{"compound": "cubic perovskite SnMgO3", "method": "SCAN", "theoretical smallest direct gap [eV]": 2.795}
{"compound": "HgCdI4", "system": "sheet", "method": "HSE06 hybrid DFT", "theoretical smallest direct gap [eV]": 2.355}
{"compound": "Hf2PbBaO6", "space_group": "P4/mmm", "method": "DFT (PBE)", "theoretical smallest direct gap [eV]": 3.683}
{"compound": "Al2LuLaO6", "space_group": "I-42m", "method": "HSE06@PBE", "theoretical smallest direct gap [eV]": 5.584}
{"compound": "Zn3MgO4", "space_group": "Cm", "system": "+1.5% (001) biaxial strain", "method": "PBE0@PBE", "theoretical smallest direct gap [eV]": 3.635, "lab value": "Zn3MgO4 (alloy, P63mc): band gap = 3.83 eV (film, optical absorption)"}
{"compound": "Tl2N2O3S3", "space_group": "Pm", "system": "on the lattice of Cs2N2O3S3", "method": "HSE06@PBE", "theoretical smallest direct gap [eV]": 1.814}
{"compound": "InVO4", "space_group": "I41/amd", "system": "on the lattice of LuVO4", "method": "DFT (PBEsol)", "theoretical smallest direct gap [eV]": 2.432}
{"compound": "monoclinic LaTaO4", "space_group": "P21/c", "system": "+1% uniaxial strain along [010], other dimensions held", "method": "r2SCAN meta-GGA", "theoretical smallest direct gap [eV]": 4.021}
{"compound": "InAl3N4", "space_group": "Pm-3m", "system": "at a pressure of 3 GPa", "method": "DFT-LDA", "theoretical smallest direct gap [eV]": 3.449}
{"compound": "AlGaYN3", "space_group": "Cm", "system": "[001] axis strained uniaxially by +1.5%", "method": "DFT (PBE)", "theoretical smallest direct gap [eV]": 2.763}
{"compound": "NiPtK4H4", "space_group": "P4/mmm", "system": "[110] axis strained uniaxially by -3%", "method": "B3LYP", "theoretical smallest direct gap [eV]": 1.468}
{"compound": "Mo3WSe8", "space_group": "Imm2", "method": "DFT (PBEsol)", "theoretical smallest direct gap [eV]": 1.155}